Computed values

YTiGe (space group P4/nmm), Yᵢ[0], 24-atom cell, from the pure elements by DFT-PBEsol → defect formation energy 3.60 eV
YB2C2 (space group P4/mbm), S substituting for B, 1 in 16 by DFT-PBE (remark: doubtful: it includes the strain energy of another functional's geometry) → substitution energy 4.46 eV
BeTa2 (space group I4/mcm), (101) surface, 9.4 Å film by DFT-PBEsol → mean distance to the nearest neighbour 2.453 Å, distance between the film's outermost nuclei 7.917 Å, shortest distance between two atoms 2.329 Å
ordered Si₀.₅Ge₀.₅ (space group P3m1) by DFT-HSE06 → theoretical widest gap near the Fermi level 0.795 eV, theoretical gap between filled and empty levels 0.795 eV [observed: Si0.5Ge0.5 (alloy, amorphous): optical gap 1.43 eV (film, hydrogenated a-Si,Ge:H, about 50 at.% Ge, magnetron sputtered, Tauc plot)]
Pd2AsP3 (space group P1) by DFT (LDA) → longitudinal speed of sound in a polycrystal 5.647 km/s, transverse speed of sound in a polycrystal 3.087 km/s, elastic Debye temperature 400.6 K
AlGa₅As₆ (space group Cm), Fᵢ[0], 36-atom cell, from the pure elements by DFT-PBE → defect formation energy -2.09 eV
ordered Cd₀.₂Hg₀.₈S₀.₂Te₀.₈ (space group Cm) by DFT-PBEsol → energy of mixing from Hg5STe4 and Cd5STe4 in the Imm2 structure 9.557 meV/atom
AlCu (space group P-1), neutral Al vacancy (next to 3 Al and 8 Cu), 30-atom cell by DFT-PBE → density of states within about 0.4 eV of the Fermi level 0.246 states/eV per atom
bcc Ni by DFT-r2SCAN → density of states within about 0.4 eV of the Fermi level 1.444 states/eV per atom, spin polarisation near the Fermi level -71.89 %, elastic constant C11 155.7 GPa, elastic constant C12 242.6 GPa, elastic constant C44 170.8 GPa, largest spin moment on one atom 0.633 μB [observed: Ni (Fm-3m): ordered moment 0.6 μB (for Ni, reduced to saturation at 0 K)]
ordered Ta₀.₅Nb₀.₅C(11-20) surface (space group R-3m), 9.4 Å film by DFT-PBEsol → mean distance to the nearest neighbour 2.157 Å, distance between the film's outermost nuclei 7.882 Å, shortest distance between two atoms 2.075 Å
Al2PAs (space group P-4m2), (100) surface, 9.9 Å film by DFT-PBE → surface energy 0.80 J/m²
Mg₂Zr₃O₈ (space group P6₃mc) by DFT (LDA) → theoretical widest gap near the Fermi level 4.004 eV, theoretical gap between filled and empty levels 4.004 eV
TaS₂ (space group R-3m), two-dimensional crystal, 3 layers by PBE+D3(BJ) → density of states within about 0.2 eV of the Fermi level 0.485 states/eV per atom
ordered Ba₀.₂₅Sr₀.₇₅F₂ (space group Pm-3m), Hᵢ[0], 24-atom cell by DFT-r2SCAN → net spin moment of the cell 1 μB, largest spin moment on one atom 0.375 μB
wurtzite CdS (space group P63mc), (10-10) surface, 10.7 Å film by DFT-PBEsol → theoretical band gap 1.43 eV [observed: bulk CdS (P63mc): band gap 2.42 eV]
Mo₆IrPt (space group Pm-3), Ag_{Pt}, 1 in 4 by DFT-PBEsol → lattice constant a 4.955 Å, mean distance from the doped site to its 12 nearest neighbours 2.780 Å, change in volume per atom 0.199 %
RbLaS₂ (space group R-3m), La_{Rb}[0], under -2% of biaxial strain in the (0001) plane, 28-atom cell by DFT-PBE (remark: doubtful) → net spin moment of the cell 0.495 μB, largest spin moment on one atom 0.079 μB
ordered Zr₀.₅Ti₀.₅O₂(100) surface (space group Pmma), 3.9 Å film by r2SCAN+rVV10 → theoretical band gap 3.28 eV [observed: bulk Zr0.5Ti0.5O2 (alloy, Pbcn): band gap 3.65 eV (diffuse reflectance at room temperature)]
Si₄C (space group Cm), v_{Si}[0] (site 1 of 8), 30-atom cell by DFT-PBEsol → mean outward shift of the defect site's first shell of neighbours -0.481 Å, largest shift of a host atom 0.516 Å
GeC (space group P-6m2), two-dimensional crystal, 1 layer by DFT (LDA) → ionization potential 5.02 eV
TiNbH4 (space group R-3m) by optB88-vdW → density of states within about 0.4 eV of the Fermi level 0.398 states/eV per atom
RhCuAl₂(010) surface (space group C2/m), 7.1 Å film by DFT-PBEsol → density of states within about 0.2 eV of the Fermi level 0.548 states/eV per atom
ordered AlP₀.₇₅As₀.₂₅ (space group Amm2), under -1% of biaxial strain in the (001) plane by DFT-PBE → theoretical widest gap near the Fermi level 1.254 eV, theoretical gap between filled and empty levels 1.254 eV
W2SSe3 (space group P3m1), neutral W-on-Se antisite (site 1 of 3), 24-atom cell, from the pure elements by rev-vdW-DF2 → defect formation energy 5.85 eV
SnGeSi (space group P3m1), v_{Sn}[0] (next to 4 Ge), 24-atom cell, from the pure elements by PET-OMAD-S (machine-learned potential) → defect formation energy 1.96 eV
Ge₂Sn (space group P-3m1) by DFT-r2SCAN → density of states within about 0.2 eV of the Fermi level 0.034 states/eV per atom
SnSi₂(100) surface (space group Imma), 4.0 Å film, hydrogen-capped by DFT-PBEsol → distance between the film's outermost nuclei other than H 2.224 Å, shortest distance between two atoms other than H 2.336 Å
ordered Cd₀.₆Zn₀.₁Hg₀.₃Se₀.₂Te₀.₈ (space group C2) by Stillinger-Weber (force field) → shear modulus (Hill average) 19.73 GPa, Young's modulus (Hill average) 51.71 GPa, highest zone-centre vibration of the computed cell 251.6 cm⁻¹, energy of mixing from Cd3Hg2SeTe4 and Cd3Zn2SeTe4 in the I-4m2 structure 0.615 meV/atom, Poisson's ratio (Hill average) 0.311, longitudinal speed of sound in a polycrystal 3.313 km/s
Na₂SbNbO₆ (space group R-3) by MACE-MPA-0 (machine-learned potential) → volume 12.1 Å³ per atom
BiSb₃Se₂Te₄ (space group Pm), two-dimensional crystal, 1 layer by PBE+D3(BJ) → electron affinity 4.28 eV
ordered LiSe₀.₂₅S₀.₇₅ (space group P3m1) by DFT-r2SCAN → energy of formation -1.08 eV per atom
SrCdGeTe₄(100) surface (space group P-42m), 21.0 Å film by PBEsol+D3 → electron affinity 5.08 eV